With DFT-HSE06, we obtain for CsKPbCl₆ (P312, #149) a calculated direct band gap of 3.07 eV, a calculated band gap including spin-orbit coupling of 3.06 eV and a calculated smallest same-k valence-to-conduction gap with SOC of 3.10 eV.
With DFT-HSE06, we obtain for Li2PtPoO6 (Pnn2) a calculated direct band gap of 1.88 eV, a calculated band gap including spin-orbit coupling of 1.62 eV and a calculated smallest same-k valence-to-conduction gap with SOC of 1.88 eV.
Calculations on KAg(NO₃)₂ (C2/c, #15) with DFT-HSE06 yield a calculated direct band gap of 4.01 eV and a calculated band gap including spin-orbit coupling of 3.90 eV.
With DFT-HSE06, we obtain for LiAc2SbO6 (C2/m) a calculated direct band gap of 5.97 eV, a calculated band gap including spin-orbit coupling of 5.64 eV and a calculated smallest same-k valence-to-conduction gap with SOC of 5.88 eV.
With DFT-HSE06, we obtain for AgMn(IO₃)₄ (P-1, #2) a calculated direct band gap of 3.24 eV and a calculated band gap including spin-orbit coupling of 3.23 eV.
With DFT-HSE06, we obtain for KCdNiCl₆ (C2, #5) a calculated direct band gap of 1.53 eV.
With DFT-HSE06, we obtain for CsNiInF₆ (Imma, #74) a calculated direct band gap of 4.82 eV.
With DFT-HSE06, we obtain for AgHgSBr (Pmma) a calculated direct band gap of 2.69 eV, a calculated band gap including spin-orbit coupling of 2.37 eV and a calculated smallest same-k valence-to-conduction gap with SOC of 2.65 eV.
With GW (G₀W₀@r2SCAN), we obtain for columbite-type MgV₂O₆ a calculated direct band gap of 3.69 eV, a QP renormalization factor Z_VBM of 0.72 and a spectral weight of the quasiparticle peak at the CBM of 0.71.
Calculations on Sr₄Sn₄O₁₁ (P1, #1) with DFT-HSE06 yield a calculated direct band gap of 2.11 eV, a calculated band gap including spin-orbit coupling of 1.93 eV and a calculated smallest same-k valence-to-conduction gap with SOC of 2.11 eV.
Calculations on Al2GeO5 (Pnnm) with DFT-HSE06 yield a calculated direct band gap of 5.70 eV and a calculated band gap including spin-orbit coupling of 5.70 eV.
Calculations on löllingite-type RuAs₂ with GW (G₀W₀@r2SCAN) yield a calculated direct band gap of 1.11 eV, a QP renormalization factor Z_VBM of 0.75, a spectral weight of the quasiparticle peak at the CBM of 0.75, a calculated band gap including spin-orbit coupling of 0.86 eV and a calculated smallest same-k valence-to-conduction gap with SOC of 1.11 eV. Experimentally, it has an optical gap of 0.8 eV (300 K, direct, approximate).
Calculations on AgC₃O₅N₅ (P2₁/c, #14) with DFT-HSE06 yield a calculated direct band gap of 2.68 eV and a calculated band gap including spin-orbit coupling of 2.65 eV.
With DFT-HSE06, we obtain for Sn₂P₂O₇ (P-1, #2) a calculated direct band gap of 3.75 eV, a calculated band gap including spin-orbit coupling of 3.74 eV and a calculated smallest same-k valence-to-conduction gap with SOC of 3.74 eV.
Calculations on SrLaAuTe₂Se (Cmcm, #63) with DFT-HSE06 yield a calculated direct band gap of 1.50 eV, a calculated band gap including spin-orbit coupling of 1.34 eV and a calculated smallest same-k valence-to-conduction gap with SOC of 1.34 eV.
With DFT-HSE06, we obtain for LiPbInO₄ (Imma, #74) a calculated direct band gap of 2.59 eV, a calculated band gap including spin-orbit coupling of 2.59 eV and a calculated smallest same-k valence-to-conduction gap with SOC of 2.59 eV.
With DFT-HSE06, we obtain for LiSrCrF₆ (P312, #149) a calculated direct band gap of 6.01 eV.
With DFT-HSE06, we obtain for NbI₄ (Cmc2₁, #36) a calculated direct band gap of 1.03 eV, a calculated band gap including spin-orbit coupling of 0.76 eV and a calculated smallest same-k valence-to-conduction gap with SOC of 0.80 eV.
With DFT-HSE06, we obtain for MnOCl (P2₁/m, #11) a calculated direct band gap of 2.28 eV.
With DFT-HSE06, we obtain for Na2MnGeSe4 (I-4) a calculated direct band gap of 2.32 eV.
Calculations on InZr₂(PO₄)₃ (R-3c, #167) with DFT-HSE06 yield a calculated direct band gap of 5.15 eV and a calculated band gap including spin-orbit coupling of 5.15 eV.
Calculations on Sb₂Se₂S (R3m, #160) with DFT-HSE06 yield a calculated direct band gap of 0.69 eV, a calculated band gap including spin-orbit coupling of 0.55 eV and a calculated smallest same-k valence-to-conduction gap with SOC of 0.55 eV. As measured, Sb2Se2S (alloy, Pnma) has a band gap of 1.25 eV (nanostructure, optical absorption).
Calculations on LiIn₂SnBr₅ (Cmc2₁, #36) with r2SCAN+rVV10 yield a calculated direct band gap of 1.96 eV and a calculated band gap including spin-orbit coupling of 1.81 eV.
Calculations on Rb₇O₂I₃ (Cmmm, #65) with DFT-HSE06 yield a calculated direct band gap of 1.92 eV, a calculated band gap including spin-orbit coupling of 1.92 eV and a calculated smallest same-k valence-to-conduction gap with SOC of 1.92 eV.
Calculations on Mg₂Cd₂O₃(OH)₂ (P-3m1, #164) with DFT-HSE06 yield a calculated direct band gap of 2.75 eV and a calculated band gap including spin-orbit coupling of 2.74 eV.
Calculations on La(SeO₄)Cl (C2/m, #12) with DFT-HSE06 yield a calculated direct band gap of 4.98 eV and a calculated band gap including spin-orbit coupling of 4.96 eV.
With DFT-HSE06, we obtain for C6H3N3O2S (P21/c) a calculated direct band gap of 3.04 eV and a calculated band gap including spin-orbit coupling of 3.03 eV.
Calculations on Tl₂TaF₇ (C2/c, #15) with DFT-r2SCAN yield a calculated direct band gap of 4.94 eV and a calculated band gap including spin-orbit coupling of 4.65 eV.
With DFT-HSE06, we obtain for KIn2TaCl8 (P-1) a calculated direct band gap of 1.60 eV, a calculated band gap including spin-orbit coupling of 1.29 eV and a calculated smallest same-k valence-to-conduction gap with SOC of 1.54 eV.
Calculations on V₃O₅F (P2/m, #10) with DFT-HSE06 yield a calculated direct band gap of 1.59 eV.
Calculations on C₈H₁₆Au₂N₈Ni (C2/m, #12) with r2SCAN+rVV10 yield a calculated direct band gap of 1.50 eV and a calculated band gap including spin-orbit coupling of 1.41 eV.
With DFT-HSE06, we obtain for Na2GeTeS4 (I-4) a calculated direct band gap of 2.72 eV, a calculated band gap including spin-orbit coupling of 2.58 eV and a calculated smallest same-k valence-to-conduction gap with SOC of 2.64 eV.